Task: estimate the DFT-r2SCAN result for a (0001) slab of Co₂ZnSi (space group P6̄m2).
Answer: E_surf 1.64 J m-2

Q: What does r2SCAN+U+rVV10 give for Bi₂FeO₅ (space group P2₁)?
A: The average volume per atom is 13.5 Å³ per atom.

Q: What does r2SCAN+rVV10 give for AgIn2AsS2 (space group I-4m2)?
A: The compression modulus is 61 GPa.

Q: What does DFT-r2SCAN give for W₃O₅ (space group Cmcm) (remark: the magnetic order is undecided)?
A: The highest magnetic moment on any atom is 0.29 μB, the spontaneous magnetization is 0.00 T, the spin polarization ratio at the Fermi energy (absolute value) is 0.00 % and the E(lowest non-FM order) − E(FM) is -2 meV per magnetic atom.

Q: What does r2SCAN+rVV10 give for Y2Sc2ZrP3 (space group Cmcm)?
A: The average volume per atom is 19.4 Å³ per atom.

Task: estimate the r2SCAN+rVV10 result for MnZrSe₃ (space group I4₁/amd).
Answer: magnetic moment 0.00 μ_B/atom

Task: estimate the DFT-r2SCAN result for GaMo₃N₅ (space group P1).
Answer: formation energy from the elements -0.50 eV atom⁻¹

Task: estimate the r2SCAN+rVV10 result for MgZnBeS₃ (space group Pna2₁).
Answer: average volume per atom 18.5 Å³ per atom

Q: What does DFT-r2SCAN give for a (114) slab of Nb₂Tc (space group I4/mmm)?
A: The E_surf is 2.96 J m-2.

Task: estimate the r2SCAN+U result for CuNiHfO4 (space group P4/nmm).
Answer: theoretical band-gap energy 0.00 eV

Task: estimate the DFT-r2SCAN result for Ag2RhHfO5 (space group P21).
Answer: highest magnetic moment on any atom 0.54 μB, spontaneous magnetization 0.00 T, spin polarization ratio at the Fermi energy (absolute value) 0.00 % and E(lowest non-FM order) − E(FM) -10 meV per magnetic atom

Q: What does DFT-r2SCAN give for a (131) slab of Mg₂NbN₃ (space group Cc)?
A: The E_surf is 1.27 J m-2.

Q: What does r2SCAN+rVV10 give for TaVSbTe₆ (space group P3)?
A: The mass density is 7.03 g/cm³, the formation energy ΔEcp relative to the most competing phases is 48 meV atom⁻¹, the cohesion energy is 3.77 eV atom⁻¹ and the N(EF) is 0.34 per eV per atom.

Task: estimate the optB86b-vdW result for Co₂Zn₃ (space group I4/mmm) (remark: the magnetic order is undecided).
Answer: highest magnetic moment on any atom 0.07 μB, spontaneous magnetization 0.00 T, spin polarization ratio at the Fermi energy (absolute value) 0.00 % and E(lowest non-FM order) − E(FM) 0.0 meV per magnetic atom

Task: estimate the r2SCAN+rVV10 result for simple cubic Bi (space group Pm-3m) (no spin).
Answer: average volume per atom 33.8 Å³ per atom
In the lab, Bi (R-3m) shows a volume of 35.38 Å³/atom (diffraction).

Q: What does DFT-r2SCAN give for FeCuC (space group P1̄) (remark: the magnetic order is undecided)?
A: The magnetic moment is 0.90 μ_B/atom.